Computed values

- AlInO3 (Cm): MACE-MPA-0+D3(BJ) (machine-learned potential) volume per atom 11.2 A^3/atom
- Be12Ta (I4/mmm), +3% biaxial strain parallel to (100): PBEsol volume per atom 9.1 A^3/atom
- zinc-blende AlAs (F-43m), at 2 GPa: MACE-MPA-0 (machine-learned potential) volume per atom 22.9 A^3/atom; vs measured: AlAs (F-43m) at ambient pressure: volume = 22.67 Å³/atom (diffraction)
- BiCaMg2P (P3m1), +3.6% biaxial strain parallel to (11-20): PBEsol volume per atom 26.3 A^3/atom
- BiFe2O6Sc (R3), +1.5% biaxial strain parallel to (0001): PBEsol volume per atom 11.1 A^3/atom
- Ga2O3 (R-3), +2.4% uniaxial strain parallel to [0001]: GFN1-xTB (tight binding) volume per atom 10.9 A^3/atom; vs measured: unstrained Ga2O3 (C2/m): volume = 10.44 Å³/atom (273 K, diffraction)
- beta-quartz O2Si: PBEsol volume per atom 13.8 A^3/atom; vs measured: volume = 13.23 Å³/atom (diffraction)
- Mg6O5S (P2/m), -1.5% uniaxial strain parallel to [010]: PBEsol volume per atom 10.6 A^3/atom
- AlLu2O6Sc (R3): PBE volume per atom 11.8 A^3/atom
- ZrTiSe4 (P-4m2): PBEsol volume per atom 21.9 A^3/atom; vs measured: ZrTiSe4 (P2/m): volume = 23.13 Å³/atom (diffraction)
- CoGe2Mn2Ni (P-6m2), -0.5% biaxial strain parallel to (0001): PET-OMat-S (machine-learned potential) volume per atom 12.3 A^3/atom
- Sr2SI2 (Ibam): LDA (remark: doubtful: it relaxed to a cell whose proportions differ from the given one's by over 8%) volume per atom 35.0 A^3/atom
- fcc Au: rVV10 volume per atom 18.4 A^3/atom; vs measured: volume = 16.96 Å³/atom (diffraction)
- As2GaIn2Sb (Imm2), -0.75% biaxial strain parallel to (001): PBE volume per atom 29.6 A^3/atom
- Pb3Se2Sn2Te3 (I4mm), +3% uniaxial strain parallel to [110]: PBE volume per atom 33.5 A^3/atom
- SiSn (P3m1), -1% biaxial strain in the (0001) plane: SevenNet-l3i5 (machine-learned potential) volume per atom 27.7 A^3/atom
- ordered LiCl0.75Br0.25 (C2/m): PBE volume per atom 18.1 A^3/atom
- Sc4InN5 (C2/m): PET-MAD-S 1.6 (machine-learned potential) volume per atom 11.6 A^3/atom
- Ba2CaNi3O6 (Fmmm): PBE+U volume per atom 15.1 A^3/atom
- ordered AlP0.5As0.5 (R3m), under 1.5 GPa: revPBE+D3(BJ) volume per atom 20.5 A^3/atom
- Ge2Te5Y2 (P-3m1), -0.5% uniaxial strain parallel to [1-100]: LDA volume per atom 29.2 A^3/atom
- Ag10Cu2SbSn3 (Pm), -1.6% uniaxial strain parallel to [010]: PBE volume per atom 18.6 A^3/atom
- Cu2O (Pn-3m), +0.75% uniaxial strain parallel to [001]: PBE+D3(BJ) volume per atom 12.9 A^3/atom; vs measured: unstrained Cu2O (Pn-3m): volume = 12.97 Å³/atom (diffraction)
- HfNbNi2 (P4/mmm), at 9 GPa: PBEsol volume per atom 14.1 A^3/atom